Measurements on C2H12N12O4 (C2/c) find a volume of 9.21 Å³/atom (173 K, diffraction). Calculations on monoclinic C2H12N12O4 (C2/c, monoclinic) with HSE06+D3 yield a volume of 9.0 Å³/atom.

With PET-MAD-S 1.6 (machine-learned potential), we obtain for parkerite-type Pd3Bi2Se2 (-0.75% uniaxial strain along [001]) a volume of 22.3 Å³/atom.